According to r2SCAN, PtCuSi (No. 62) has an average Bader volume per Pt atom of 20.7 Å³, an average Bader volume per Cu atom of 12.1 Å³ and an average Bader volume per Si atom of 10.3 Å³.
According to r2SCAN, La₃CoSiS₇ (No. 173) has a valence-band separation E_v1 − E_v2 within the VBM spin channel of 0.28 eV.
According to r2SCAN, MgPd₄PtAs (No. 123) has a free-carrier plasma energy without interband screening of 4.34 eV, a minimum unscreened plasma energy over polarizations of 4.00 eV, a −Re(ε)/Im(ε) at a wavelength of 633 nm of 0.32, a percentage of solar radiation absorbed by an opaque slab of 38 %, a luminous transmittance of a 10 nm thick film of 22 % and a width of the hyperbolic region of 0.00 eV.
According to r2SCAN, Rb₂BrF₆ (No. 12) has a ΔE_hull of 54 meV/atom, a cohesive energy per atom of 2.76 eV atom⁻¹ and a D_calc of 3.92 g/cc.
At the r2SCAN+rVV10 level, Sn3As2Te6 (P-3) shows an E_form of -0.1 eV atom⁻¹.
According to r2SCAN+rVV10, C₂H₁₀CeCl₃O₃ (No. 2) has a spin splitting between the valence band edges of 2.68 eV and an E_CBM(opposite spin) − E_CBM of 0.87 eV.
According to HSE06, HgZr₄S₈ (No. 166) has a calculated band-gap energy of 0.4 eV.
According to r2SCAN, Zn₄MnS₅ (No. 156) has a calculated direct band gap deformation potential ∂E_g,dir/∂ln V of -2.89 eV, a volume scaling exponent of the magnetic moment of 0.18 and a K of 74.1 GPa.
According to r2SCAN, KAc2TaO6 (C2/m) has an average Bader volume per K atom of 19.0 Å³, an average Bader volume per Ac atom of 21.9 Å³, an average Bader volume per Ta atom of 10.8 Å³ and an average Bader volume per O atom of 16.0 Å³.
At the r2SCAN level, Ni₅Au (No. 65) shows a D_calc of 11.6 g/cc.
At the r2SCAN level, AuRhSe₂ (No. 166) shows an electron DOS effective mass of 0.99 mₑ, an effective conduction band density of states (300 K) of 2.5e+19 cm^-3, an energy distance from the lowest conduction band to the next of 2.21 eV, a hole effective mass m_p* of 0.97 mₑ, a valence-band density-of-states effective mass of 3.4 mₑ and an effective density of states at the valence band edge at 300 K of 1.6e+20 cm^-3.
At the r2SCAN+U level, Ni₃V(PO₄)₄ (No. 6) shows an average Bader volume per Ni atom of 8.7 Å³, an average Bader volume per V atom of 6.6 Å³, an average Bader volume per P atom of 2.8 Å³ and an average Bader volume per O atom of 13.7 Å³.
At the r2SCAN+U level, ZnVAs₂O₇ (No. 14) shows an electron band mass of 9.50 mₑ.
According to r2SCAN, Ti2Ni9Ga (P4/mmm) has an average Ti Bader charge of 1.45 e, an average Ni Bader charge of -0.37 e and an average Ga Bader charge of 0.45 e.
At the r2SCAN+rVV10 level, La₄SbTeS₂ (No. 74) shows a reflection dip wavelength λ_dip of 640 nm and a reflectance at the local minimum of the reflection spectrum of 20 %.
According to r2SCAN, HfZr₄N (No. 15) has a shear modulus of 60.6 GPa, an elastic modulus (E) of 156 GPa, a Poisson's ratio σ of 0.29, a D_calc of 7.74 g/cc, a K of 121 GPa and a universal anisotropy index A^U of 0.13.
According to r2SCAN, LaRhSbO₆ (No. 149) has an in-plane (ab) electron effective mass of 6.5 mₑ and a m_e*[001] of 9.5 mₑ.
According to r2SCAN, Sc₂Ni₂In (No. 65) has a width of the hyperbolic region of 0.00 eV and an average imaginary part of the interband relative permittivity (800–2500 nm) of 32.
According to r2SCAN+rVV10 shifted to the HSE06 gap, K₃Er₂YS₆ (No. 12) has a long-wavelength index of refraction of 2.15, an ion-clamped dielectric constant of 4.61, an optical constant n at 589 nm of 2.24, a static electronic birefringence of 0.096, a birefringence at 589 nm of 0.120 and an Abbe number (ν_d) of 16.
According to r2SCAN, TiPd₃ (No. 194) has a mean atomic volume of 15 Å^3/atom. When TiPd3 (Pm-3m) is measured, the volume is 13.94 Å³/atom (diffraction).
According to r2SCAN+rVV10, KBiTe₂ (No. 166) has a mean atomic volume of 36 Å^3/atom.
According to r2SCAN, Mg₃AuN (No. 221) has a gold 5d density of states at the Fermi energy per eV per gold atom of 0.022 and a nitrogen 2p density of states at the Fermi energy per eV per nitrogen atom of 0.25.
According to r2SCAN+rVV10, NaFeS2 (C2/m) has a 3d-projected electron count per Fe site in the occupied bands of 6.3, an iron 3d band centre (filled states only, valence band top at zero) of -3.55 eV, a 3p-projected electron count per S site in the occupied bands of 4.9 and a sulfur 3p band centre (filled states only, valence band top at zero) of -2.58 eV.
According to r2SCAN, Ni₄Ir₂In₂C (No. 123) has a C11 of 311 GPa, a C12 of 131 GPa, a C13 of 189 GPa, a C33 of 227 GPa, a C44 of 106 GPa and a C66 of 61.7 GPa.
According to r2SCAN+rVV10, K3Na2InBr6 (C2/m) has an average K Bader charge of 0.83 e, an average Na Bader charge of 0.88 e, an average In Bader charge of 0.70 e and an average Br Bader charge of -0.83 e.
At the r2SCAN+U level, InMoF₆ (No. 225) shows a net magnetic moment μ of 0.4 μB/atom.
At the r2SCAN+rVV10 level, Ba₂CuAuN (No. 11) shows an E_form of -0.5 eV atom⁻¹.
According to r2SCAN, YPdAl6 (P4/mmm) has a reflectivity at 450 nm of 60 %, a reflectivity at 550 nm of 59 %, a reflectivity at 633 nm of 60 % and a reflectivity at 650 nm of 61 %.
At the r2SCAN level, Y₂SnF₈ (No. 12) shows a C46 of -4.2 GPa.
At the r2SCAN+rVV10 shifted to the HSE06 gap level, KSeH (No. 11) shows a refractive index (589 nm, 9° from c) of 1.83, a refractive index n_b at 589 nm of 1.83 and a refractive index at 589 nm nearly normal to the bc plane of 1.85.
At the HSE06 level, Tl₂PbHgO₂ (No. 11) shows a calculated minimum direct energy gap of 0.68 eV, a calculated band gap with SOC of 0.46 eV and a calculated direct gap E_g,dir with spin-orbit coupling included of 0.60 eV.
According to r2SCAN+U, Ca₂TaWO₆ (No. 14) has an average Ca Bader charge of 1.60 e, an average Ta Bader charge of 2.97 e, an average W Bader charge of 2.06 e and an average O Bader charge of -1.37 e.